Within hybrid DFT (HSE06), trigonal LaGa2Ge2 (P-3m1) (remark: without LO-TO splitting) is found to have a highest zone-center phonon frequency of 209 cm-1.
Within r²SCAN0, trigonal CsAgSnCl6 (P312) ([11-20]–[1-100] shear strain: +4.5%) is found to have a computed smallest direct gap of 4.348 eV.
Hf2TiMnAl3 (P6mm) (-1% uniaxial strain along [11-20]) was studied in DFT (r2SCAN) (remark: doubtful), where its lowest optical phonon at the zone centre (negative if imaginary) equals 115.2 cm⁻¹.
rock-salt calcium selenide was studied in DFT (PBEsol), where its shear modulus (Hill average) equals 34.83 GPa, its Young's modulus (Hill average) equals 85.48 GPa, its elastic constant C11 equals 118.7 GPa, its elastic constant C12 equals 18.96 GPa, its elastic constant C44 equals 27.31 GPa and its highest zone-centre vibration of the computed cell equals 198.4 cm⁻¹.
Within GFN1-xTB (tight binding), orthorhombic SnGe5 (Imm2) ((010) plane strained biaxially by +3%) is found to have a lowest optical phonon at the zone centre (negative if imaginary) of 56.39 cm⁻¹.
Within MACE-MPA-0 (machine-learned potential), trigonal HfNb2C3 (P-3m1) is found to have a lowest optical phonon at the zone centre (negative if imaginary) of 79.52 cm⁻¹.
Within PET-OMAD-S (machine-learned potential), tetragonal Mg2ScPd3 (P4/mmm) (+3% uniaxial deformation along [110]) is found to have an energy relative to the unstrained cell of 4.285 meV/atom and a uniaxial stress, positive in tension of 3.120 GPa.
rhombohedral LiPbNO (R3m) was studied in DFT (PBEsol) (remark: doubtful: two programs disagree under PBEsol), where its lattice thermal conductivity along the c axis at 300 K equals 5.609 W/(m K).
Within DFT (PBEsol), Mg2Zn2HfSnO8 (C2/m) (remark: doubtful) is found to have a hole mass (harmonic mean over directions) of 1.060 m_e.
When unstrained Ni3In (P63/mmc) is measured, the band gap is 0 eV (a metal, no gap). Ni3In (P63/mmc) (+4.5% biaxial strain in the (11-20) plane) was studied in HISS (remark: doubtful: the cell isn't fully relaxed), where its computed band gap equals 0.00 eV.
tetragonal YGaOSe2 (P4/nmm) was studied in DFT (r2SCAN), where its formation energy equals -1.96 eV/atom.
Within AK13, monoclinic ScInAl2N4 (P2/m) (remark: doubtful) is found to have a hole mass (harmonic mean over directions) of 0.642 m_e.